Computed values

With B1WC, we obtain for triclinic F1 In1 O3 Se1 [P1̄] a calculated minimum direct band gap of 5.083 eV.
Calculations on orthorhombic Ba1 Nb2 O6 [Pmma] (ε_biax = -1.2% in the (001) plane) with DFT (LDA) yield a calculated minimum direct band gap of 2.481 eV. Measurements on unstrained Ba1 Nb2 O6 (C2221) find a band gap of 3.84 eV (powder, diffuse reflectance).
Calculations on AuTaCl6 [R-3] with hybrid DFT (HSE06) yield a calculated minimum direct band gap of 2.222 eV.
Calculations on triclinic Cu4 Pb4 S1 Se4 Te1 [P1̄] (ε_biax = -2.4% in the (100) plane) with hybrid DFT (HSE06) yield a calculated minimum direct band gap of 0.779 eV.
Calculations on cubic perovskite GeTiO₃ with TM yield a calculated minimum direct band gap of 2.091 eV.
With hybrid DFT (HSE06), we obtain for CdZn2STe2 [C222] (-1% biaxial strain in the (001) plane) a calculated minimum direct band gap of 0.799 eV, a strain-induced change in total energy of 1.343 meV atom⁻¹ and a mean in-plane stress (negative in compression) of -0.877 GPa.
With GW (G0W0 from HSE06), we obtain for cubic Al1 Cr1 [Fd3̄m] (ε_biax = +1.5% in the (110) plane) a calculated minimum direct band gap of 1.349 eV.
Calculations on rhombohedral Bi2 Cs2 K2 Zn1 [R3̄m] with optB88-vdW yield a calculated minimum direct band gap of 0.759 eV.
With hybrid DFT (HSE06), we obtain for cubic In₂O₃ (ε_biax = -0.75% in the (111) plane) a calculated minimum direct band gap of 2.617 eV. In the lab, unstrained In2O3 (Ia-3) shows an optical gap of 3.7 eV.
With rev-vdW-DF2, we obtain for tetragonal Ga5 H9 [I4mm] a calculated minimum direct band gap of 2.285 eV.
Calculations on tetragonal Na1 Nb1 O3 [P4mm] (under +3.6% shear between [001] and [110]) with RS-DDH yield a calculated minimum direct band gap of 4.703 eV. In experiments on unstrained Na1 Nb1 O3 (Pbcm), the smallest direct gap is 4.45 eV (295 K, spectroscopic ellipsometry).
Calculations on Ge2Pb3ZnO6 [P4mm] with RS-DDH yield a calculated minimum direct band gap of 2.377 eV.
With DFT (r2SCAN), we obtain for tetragonal Cd2 Te5 Zn3 [I4̄m2] a calculated minimum direct band gap of 1.419 eV. Measurements on Cd0.4Zn0.6Te (alloy, zincblende, F-43m) find an optical gap of 1.7 eV (film, direct, thermally evaporated, annealed at 400 C in Ar, UV-VIS-NIR spectroscopy).
Calculations on orthorhombic Li1 S3 Ta1 [Pnma] (ε_biax = +2% in the (010) plane) with GW (G0W0 from r2SCAN) yield a calculated minimum direct band gap of 1.814 eV.
With r2SCAN0, we obtain for triclinic C₁₄H₁₀N₄O₄ [P1̄] (uniaxially strained by -1.6% along [100]) a calculated minimum direct band gap of 5.185 eV.
Calculations on hexagonal Ag1 F2 H1 [P6₃/mmc] (ε_biax = +1.6% in the (0001) plane) with DFT (r2SCAN) yield a calculated minimum direct band gap of 1.994 eV.
With SCAN0, we obtain for tetragonal Al2 Hg1 Te4 [P4̄2m] a calculated minimum direct band gap of 2.321 eV.
With AM05, we obtain for chalcopyrite CdSiAs2 [I-42d] (-1% uniaxial strain along [001]) a calculated minimum direct band gap of 0.618 eV. As measured, unstrained CdSiAs2 (chalcopyrite, I-42d) has a band gap of 1.55 eV (at Γ).
Calculations on triclinic Pd1 S6 Zr2 [P1̄] with HSE06+D3 yield a calculated minimum direct band gap of 1.752 eV and a direction-averaged hole mass m_h (harmonic mean) of 0.781 m_0.
With hybrid DFT (HSE06), we obtain for tetragonal Nb1 O4 Y1 [I4₁/amd] a calculated minimum direct band gap of 5.684 eV and a direction-averaged hole mass m_h (harmonic mean) of 1.490 m_0. Measurements on Nb1 O4 Y1 (C2/c) find an optical gap of 4.1 eV (absorbance spectrum).
With hybrid DFT (HSE06), we obtain for rhombohedral In1 Se6 Tl1 Zn3 [R3] a calculated minimum direct band gap of 1.415 eV and a direction-averaged hole mass m_h (harmonic mean) of 0.477 m_0.
With vdW-DF, we obtain for triclinic C₁₆H₄F₆P₂Se₂ [P1̄] a calculated minimum direct band gap of 1.670 eV.
Calculations on orthorhombic Al2 O5 Si1 [Pnnm] with DFT-PBEsol yield a calculated minimum direct band gap of 4.875 eV. In the lab, it shows a band gap of 9.2 eV (andalusite, 300 K, normal-incidence specular reflectance).
Calculations on rhombohedral Cd7 Mg1 Se1 Te7 [R3m] with hybrid DFT (HSE06) yield a calculated minimum direct band gap of 1.362 eV.